DFT results

Task: estimate the GGA-PBEsol result for tetragonal PtInSi (P4/nmm).
Answer: cell volume per atom 18.5 Å^3/atom

Task: estimate the r²SCAN result for YAgO2 (P63/mmc).
Answer: cell volume per atom 16.5 Å^3/atom

Task: estimate the PET-OMAD-S (machine-learned potential) result for ZrPdPtSi2 (I-4m2).
Answer: cell volume per atom 15.6 Å^3/atom

Q: What does GGA-PBEsol give for tetragonal RhPt2 (I4/mmm)?
A: The cell volume per atom is 14.5 Å^3/atom.

Q: What does MACE-MPA-0 (machine-learned potential) give for trigonal dititanium carbide (P-3m1)?
A: The cell volume per atom is 13.3 Å^3/atom.

Q: What does GGA-PBEsol give for hexagonal HfNbCSe (P-6m2)?
A: The cell volume per atom is 14.8 Å^3/atom.

Q: What does EAM (force field) give for FeCoNi2 (P4/mmm)?
A: The cell volume per atom is 11.1 Å^3/atom.

Q: What does r²SCAN give for HfTiCo2B6 (C2/m) (2 + 2 superlattice)?
A: The cell volume per atom is 8.6 Å^3/atom.

In experiments on ScAlO3 (Pnma), the volume is 9.30 Å³/atom (diffraction).
Q: What does r²SCAN give for ScAlO3 (Pm-3m)?
A: The cell volume per atom is 9.4 Å^3/atom.

Task: estimate the PET-MAD-S 1.6 (machine-learned potential) result for rhombohedral Pb4SSeTe2 (R-3m).
Answer: cell volume per atom 31.6 Å^3/atom

Q: What does r²SCAN give for orthorhombic HfSiC2 (Pmc21)?
A: The cell volume per atom is 12.7 Å^3/atom.

Task: estimate the rSCAN result for Nb2C (P-3m1).
Answer: cell volume per atom 14.0 Å^3/atom

Task: estimate the MS-B86bl result for rhombohedral PbSnTe2 (R3m).
Answer: cell volume per atom 34.5 Å^3/atom

In experiments on BiSeI (Pnma), the volume is 32.34 Å³/atom (293 K, diffraction).
Q: What does rev-vdW-DF2 give for hexagonal bismuth selenide iodide (P63mc)?
A: The cell volume per atom is 34.6 Å^3/atom.

Task: estimate the PET-OMat-S (machine-learned potential) result for hexagonal PuGa2 (P6/mmm).
Answer: cell volume per atom 20.4 Å^3/atom

Q: What does SevenNet-l3i5 (machine-learned potential) give for tetragonal Fe2CuCo2NiGa2 (P-4m2)?
A: The cell volume per atom is 11.9 Å^3/atom.